Simulation summary

Formula  Space group  Case  Functional  Remark  Computed smallest direct gap [eV]  observed
Ba3Zr2SnO9  P-3m1  -  HISS+SOC  -  6.526  -
CBrN  Pmmn  at 4 GPa  HSE06+D3  -  6.261  -
ScRhTe  F-43m  -  r²SCAN  -  0.794  -
monoclinic calcium dicarbide-III  -  -  AK13  -  3.805  -
Ca4TeSF4  C2/m  on the lattice of Ca4SeSF4  HSE06  -  3.213  -
NaCuC2  P4/mmm  -  B3PW91  -  2.726  -
zircon-type yttrium vanadate  -  -1.5% isotropic strain within the (001) plane  HSE06  -  4.477  unstrained YVO4 (I41/amd): optical gap 3.7 eV (powder, 295 K, inflection point of the photoluminescence excitation edge)
MgZn2Te3  Imm2  -  AM05  -  1.547  -
TiZrSnSe6  R3  in the unit cell of HfZrSnSe6  BEEF-vdW  doubtful: the gap is so narrow that the bands may be crossed or inverted  0.406  -
RuO4  C2/c  at 3 GPa  BEEF-vdW  -  2.406  -
scheelite-type BaWO4  I41/a  -  PBE0+SOC  -  7.206  -
V2MoO8  Cmm2  -0.75% axial strain in the [010] direction  evGW0@r2SCAN  -  2.971  -